{"formula": "AlN2Nb4Ru", "sg": "P-6m2", "xc": "PET-MAD-S 1.6 (machine-learned potential)", "elastic stiffness c44 [GPa]": 61.08, "VRH Poisson's ratio": 0.321, "polycrystalline longitudinal sound velocity [km s⁻¹]": 6.303, "S-wave velocity of the polycrystalline material [km s⁻¹]": 3.239, "Debye temperature derived from elastic moduli [K]": 450.1}
{"formula": "CdHg2In3Sb3Se3", "sg": "Cm", "xc": "DFT-HSE06", "calculated min. direct gap [eV]": 0.210}
{"formula": "GaO4P", "sg": "Cmcm", "case": "in the unit cell of GaVO4", "xc": "DFT-HSE06", "calculated band gap [eV]": 4.31, "experiment": "unstrained GaO4P (P3121): band gap 7.1 eV"}
{"formula": "Au2SnSb", "sg": "R-3m", "xc": "r2SCAN+rVV10", "average DOS within approximately ±0.2 eV of the Fermi level [states/eV per atom]": 0.439, "⟨vF⟩ [10⁵ m/s]": 10.49}
{"formula": "Cu2In", "sg": "Cmcm", "xc": "PET-MAD-S 1.6 (machine-learned potential)", "cell volume per atom [Å3/atom]": 14.9}
{"formula": "AsBa2O6Ta", "sg": "Fm-3m", "xc": "DFT-r2SCAN", "formation enthalpy [eV atom⁻¹]": -2.67}
{"formula": "GeMg2Se4", "sg": "Fd-3m", "case": "pressurized to 4.5 GPa", "xc": "DFT-PBEsol", "lowest optical-branch frequency at the BZ center (negative for an imaginary mode) [1/cm]": 40.97}
{"formula": "Ca3Cu2P4Zn2", "sg": "P-3m1", "xc": "r2SCAN+SOC", "formation enthalpy [eV atom⁻¹]": -0.93}